Calculated properties

formula	space group	case	method	result	experimental value
TiCuRhGa	F-43m	-	PET-OMAD-S (machine-learned potential)	single-crystal elastic constant C44 74.47 GPa; Poisson's ratio from the Hill-averaged bulk and shear moduli 0.414	-
Cs2AuBr	Fm-3m	-	vdW-DF3-opt2	single-crystal elastic constant C44 10.26 GPa; Poisson's ratio from the Hill-averaged bulk and shear moduli 0.235; v_L (polycrystal) 2.215 km s⁻¹; v_t (polycrystal) 1.304 km s⁻¹; θ_D from the mean sound velocity 127.7 K	-
SnCdSeTe	Pmc21	-	SCAN+rVV10	density of states N(E) averaged over approximately E_F ± 0.2 eV 0.156 states/eV per atom	-
Cs2AuGaH6	Cm	-	r2SCAN	lowest zone-center optical phonon frequency (negative if imaginary) 34.66 1/cm	-
InBNP	Pmc21	-	r2SCAN	E_form -0.18 eV per atom	-
BaCu2O2	I41/amd	-	r2SCAN	length of lattice vector a 5.730 Å; unit cell dimension c 10.03 Å; mass per unit volume 5.978 g/cm³; avg. NN distance r_NN 1.986 Å; d_min(O–first shell) 1.825 Å; d_max from O to its first coordination shell 1.825 Å	a = 5.722, c = 10.064 Å (diffraction)
Ta2O5	C2/m	-1% biaxial strain in the (100) plane	PBEsol	strain energy 1.509 meV per atom; half-trace of the in-plane stress tensor (compression negative) -1.357 GPa	-
Ti2Sn	I4/mmm	-	WC	density of states N(E) averaged over approximately E_F ± 0.2 eV 1.093 states/eV per atom; mean carrier speed at the Fermi energy 1.860 10⁵ m/s	-
BeZn3Te4	P-4m2	-2.4% biaxial strain in the (100) plane	PBEsol	lowest zone-center optical phonon frequency (negative if imaginary) 45.87 1/cm; one-third of the trace of the high-frequency dielectric tensor 8.644; long-wavelength index of refraction (isotropic average) 2.940	-
NiAs-type PtSn	P63/mmc	-	LAK	density of states N(E) averaged over approximately E_F ± 0.2 eV 0.351 states/eV per atom; mean carrier speed at the Fermi energy 10.73 10⁵ m/s	-
AuAgCl6	R-3	-1.5% biaxial strain in the (0001) plane	PBEsol+D3(BJ)-ATM	lowest zone-center optical phonon frequency (negative if imaginary) 59.85 1/cm	-
chalcopyrite MgSiAs2	I-42d	-3% biaxial strain in the (001) plane	HSE06	theoretical minimum direct band gap 2.127 eV; strain energy 10.90 meV per atom; half-trace of the in-plane stress tensor (compression negative) -2.567 GPa	unstrained MgSiAs2 (I-42d): optical gap = 1.83 eV (at an unstated temperature)
CaCdO2	R-3m	-	HSE06	theoretical minimum direct band gap 3.914 eV	Cd0.5Ca0.5O (alloy, Fm-3m): optical gap = 2.83 eV
Rb3K3Te2SSe3	R3	-	r2SCAN	E_form -1.07 eV per atom	-
Rb2BaPtO4	I-4m2	-	r2SCAN+D3(BJ)-ATM	theoretical band gap E_g 0.00 eV	-
LuRhAu2	P4/mmm	on the lattice of ScRhAu2	PBEsol	theoretical band gap E_g 0.00 eV	-